Calculated properties

* Cr23C6 [Fm-3m]: revPBE lattice constant a 10.590 Å; vs measured: a = 10.638 Å (cubic)
* EuSe2 [I4/mcm]: PBEsol lattice constant a 6.244 Å, lattice constant c 7.519 Å; vs measured: a = 6.396, c = 7.859 Å (tetragonal, single crystal, 273 K, single-crystal X-ray diffraction)
* tantalum trichloride [C2/m]: vdW-DF3-opt2 lattice constant a 6.123 Å, lattice constant b 9.790 Å, lattice constant c 6.319 Å, cell angle β 106.40 degrees
* Ti3O5(OH)2 [C2/m]: vdW-DF-cx lattice constant a 15.965 Å, lattice constant b 3.736 Å, lattice constant c 9.412 Å, cell angle β 98.86 degrees
* Al20V2La [Fd-3m]: BLYP lattice constant a 14.805 Å; vs measured: a = 14.622 Å (CeCr2Al20-type cubic, powder, 300 K, X-ray diffraction)
* chalcopyrite zinc silicon phosphide: optB88-vdW lattice constant a 5.416 Å, lattice constant c 10.538 Å; vs measured: a = 5.4, c = 10.441 Å (chalcopyrite, 298 K)
* cesium bismuth telluride [C2/m]: AM05 lattice constant a 51.861 Å, lattice constant b 4.394 Å, lattice constant c 14.512 Å, cell angle β 100.96 degrees; vs measured: a = 51.92, b = 4.402, c = 14.512 Å (single crystal, 293 K, single-crystal X-ray diffraction, on the paper's own axes)
* Yb2CdS4 [Fd-3m]: PBE+D3 lattice constant a 11.057 Å; vs measured: a = 11.04 Å (spinel)
* cubic scandium oxide: r2SCAN lattice constant a 9.832 Å; vs measured: a = 9.845 Å (cubic)
* BeSO4 [I-4]: r2SCAN lattice constant a 4.494 Å, lattice constant c 6.913 Å; vs measured: a = 4.49, c = 6.9 Å (diffraction)
* B35 iron germanide: revTPSS lattice constant a 4.884 Å, lattice constant c 4.020 Å; vs measured: a = 4.997 Å (hexagonal)
* platinum diselenide [P-3m1]: B3LYP (remark: it relaxed far from the starting structure) lattice constant a 3.757 Å, lattice constant c 9.894 Å; vs measured: a = 3.728, c = 5.081 Å (Cd(OH)2 type, 293 K, X-ray powder diffraction)